Q: What does r2SCAN give for tetragonal Fe19GaN5 (#83)?
A: The volume is 11 Å³/atom.

Q: What does r2SCAN+U give for Ruddlesden–Popper SrLa2Fe2O7 (#139)?
A: The volume is 13 Å³/atom.

Task: estimate the r2SCAN result for orthorhombic KWO2F3 (#74).
Answer: volume 16 Å³/atom

Task: estimate the r2SCAN+U result for rhombohedral TlNiAsO4 (#148).
Answer: volume 16 Å³/atom

Task: estimate the r2SCAN+rVV10 result for Ba8AuP5 (I-4).
Answer: volume 33 Å³/atom

Q: What does r2SCAN give for orthorhombic LaAuGaAl2 (#44)?
A: The volume is 21 Å³/atom.

Q: What does r2SCAN give for orthorhombic YPd2Au5 (#55)?
A: The volume is 18 Å³/atom.

Q: What does r2SCAN give for orthorhombic Nb2C (#60)?
A: The volume is 14 Å³/atom.

Task: estimate the r2SCAN result for orthorhombic Ti3NiPt2Ga2Al (#38).
Answer: volume 15 Å³/atom

Q: What does r2SCAN give for monoclinic BaCa5 (#8)?
A: The volume is 47 Å³/atom.

Q: What does r2SCAN+U+rVV10 give for orthorhombic NiI2F2 (#65)?
A: The volume is 20 Å³/atom.

Q: What does r2SCAN+U give for MgCrP4O12 (C2/c)?
A: The volume is 12 Å³/atom.

In the lab, BaNd2CoS5 (I4/mcm) shows a volume of 22.99 Å³/atom (diffraction).
Task: estimate the r2SCAN result for tetragonal BaNd2CoS5 (#140).
Answer: volume 23 Å³/atom

Q: What does r2SCAN+rVV10 give for ScPSe2S2 (P-1)?
A: The volume is 23 Å³/atom.

Q: What does r2SCAN give for monoclinic Ba8Ni6N7 (#15)?
A: The volume is 22 Å³/atom.

Measurements on C6H12Cl6N8O2P6 (P-1) find a volume of 13.02 Å³/atom (120 K, diffraction).
Q: What does r2SCAN+rVV10 give for C6H12Cl6N8O2P6 (P-1)?
A: The volume is 13 Å³/atom.